{"compound": "MoWS3Se", "space_group": "#156", "system": "ε_biax = +1.2% in the (0001) plane", "method": "PBE+D3(BJ)", "cell volume per atom [Å³/atom]": 18}
{"compound": "TiGe", "space_group": "#216", "system": "in the SnGe lattice", "method": "PBE", "remark": "without LO-TO splitting", "maximum zone-center phonon frequency (no LO-TO splitting) [cm-1]": 184}
{"compound": "bcc Sb", "method": "vdW-DF", "average DOS within approximately ±0.4 eV of the Fermi level [states/eV per atom]": 0.704, "modulus of rigidity (Hill average) [GPa]": 12.97, "Young's modulus (Voigt–Reuss–Hill average) [GPa]": 35.58, "Poisson's ratio (Voigt–Reuss–Hill average)": 0.371, "longitudinal sound velocity vl (polycrystalline) [km/s]": 3.060, "transverse acoustic velocity vT in polycrystalline form [km/s]": 1.384, "measured": "Sb (R-3m): Young's modulus = 77.9 GPa (298 K), transverse speed of sound = 1.8 km/s (295 K); Sb (rhombohedral, R-3m): Poisson's ratio = 0.33 (polycrystal, derived from measured elastic moduli), longitudinal speed of sound = 3140 m/s (293 K); Sb (trigonal, R-3m): shear modulus = 20 GPa"}
{"compound": "BiAg3", "space_group": "#221", "method": "WC", "wavenumber of the lowest-lying optical phonon at the Brillouin zone centre (negative if imaginary) [cm-1]": 75.89}
{"compound": "Tl2CoSiO4", "space_group": "Pc", "method": "r²SCAN", "maximum local spin moment [μ_B]": 2.650}
{"compound": "AlGaN2", "space_group": "#156", "system": "ε_biax = +1% in the (0001) plane", "method": "PBE", "cell volume per atom [Å³/atom]": 11}
{"compound": "InAl2As2Sb", "space_group": "Imm2", "method": "PBE+D3(BJ)", "cell volume per atom [Å³/atom]": 26}
{"compound": "MoWTe4", "system": "2D form, both in-plane lattice constants changed by +1.6%", "method": "HSE06@PBE", "remark": "doubtful: the k-points may have missed a band edge, or a crossing of bands", "calculated direct band gap [eV]": 1.357}
{"compound": "RuCo", "space_group": "Pm-3m", "method": "PET-OMat-S (machine-learned potential)", "structural energy difference relative to the Cmmm form [meV atom⁻¹]": -55.69}
{"compound": "CuPt-ordered In2PAs", "method": "PBEsol", "lattice parameter a [Å]": 4.223, "cell parameter along the c axis [Å]": 20.69, "crystallographic density Dx [g cm⁻³]": 5.231, "mean NN distance [Å]": 2.566, "distance from indium to the closest atom in its first coordination shell [Å]": 2.544, "maximum first-shell In–neighbour separation r_max [Å]": 2.627}
{"compound": "Cu4CdMgSi2Se8", "space_group": "#6", "system": "ε_biax = +1% in the (001) plane", "method": "PBEsol", "maximum first-shell Cd–neighbour separation r_max [Å]": 2.679, "(001) out-of-plane strain [%]": -0.974}
{"compound": "NbTaMgO6", "space_group": "#102", "system": "+2.25% biaxial strain parallel to (001), zero out-of-plane strain", "method": "PBEsol", "remark": "without LO-TO splitting", "maximum zone-center phonon frequency (no LO-TO splitting) [cm-1]": 826}
{"compound": "InN", "space_group": "#216", "method": "PBE", "relative energy vs. the wurtzite polymorph [meV atom⁻¹]": 9.80}
{"compound": "Pb2SSe", "space_group": "#227", "method": "MACE-MPA-0 (machine-learned potential)", "cell volume per atom [Å³/atom]": 29}
{"compound": "Cu2Pt2RhCo", "space_group": "#25", "method": "PET-OMat-S (machine-learned potential)", "cell volume per atom [Å³/atom]": 14}
{"compound": "LuCrO3", "space_group": "Pnma", "system": "+3% biaxial strain in the (001) plane, other dimensions held", "method": "PBEsol", "remark": "not the ground state", "maximum local spin moment [μ_B]": 2.363, "mean in-plane stress σ∥ (positive = tensile) [GPa]": 13.10, "measured": "unstrained LuCrO3 (orthorhombic perovskite, Pnma): ordered moment = 2.5 μB (for Cr, neutron diffraction)"}
{"compound": "theta-Al2O3", "system": "+1.6% strain applied along the [010] axis", "method": "HSE06@PBE", "calculated band gap [eV]": 6.6, "measured": "unstrained Al2O3 (θ, C2/m): band gap = 7.4 eV"}
{"compound": "NiPtFe6", "space_group": "#123", "method": "PET-OMat-S (machine-learned potential)", "remark": "doubtful: it relaxed to a cell whose proportions differ from the given one's by over 8%", "modulus of rigidity (Hill average) [GPa]": 49.12, "Young's modulus (Voigt–Reuss–Hill average) [GPa]": 131.5, "elastic tensor component C11 [GPa]": 187.8, "elastic tensor component C12 [GPa]": 86.13, "elastic tensor component C13 [GPa]": 128.8, "elastic tensor component C33 [GPa]": 158.6}
{"compound": "monoclinic HfO2", "space_group": "#14", "method": "PBE", "modulus of rigidity (Hill average) [GPa]": 95.00, "Young's modulus (Voigt–Reuss–Hill average) [GPa]": 245.7, "Poisson's ratio (Voigt–Reuss–Hill average)": 0.293, "longitudinal sound velocity vl (polycrystalline) [km/s]": 5.742, "transverse acoustic velocity vT in polycrystalline form [km/s]": 3.106, "measured": "shear modulus = 109.2 GPa (powder, sonic resonance at room temperature), Young's modulus = 240 GPa (monoclinic, 298 K); HfO2 (phase not stated): Poisson's ratio = 0.2"}
{"compound": "NiBr2", "space_group": "#136", "method": "LDA", "remark": "doubtful", "calculated band gap [eV]": 0.0, "measured": "NiBr2 (R-3m): band gap = 3.5 eV (single crystal, 100 K, photoconductivity)"}
{"compound": "ZrHfO4", "space_group": "#115", "system": "ε_biax = -0.5% in the (001) plane", "method": "PBE", "E_strain [meV atom⁻¹]": 1.117, "mean in-plane stress σ∥ (positive = tensile) [GPa]": -2.784}
{"compound": "AlLaSi", "space_group": "#109", "method": "PBEsol", "remark": "doubtful: it includes the strain energy of another functional's geometry", "ΔHf [eV atom⁻¹]": -0.7}
{"compound": "Cd2SSe", "space_group": "#156", "method": "PET-MAD-S 1.6 (machine-learned potential)", "wavenumber of the lowest-lying optical phonon at the Brillouin zone centre (negative if imaginary) [cm-1]": 40.57}
{"compound": "VTaWC3", "space_group": "P3m1", "method": "SevenNet-l3i5 (machine-learned potential)", "remark": "without LO-TO splitting", "maximum zone-center phonon frequency (no LO-TO splitting) [cm-1]": 670}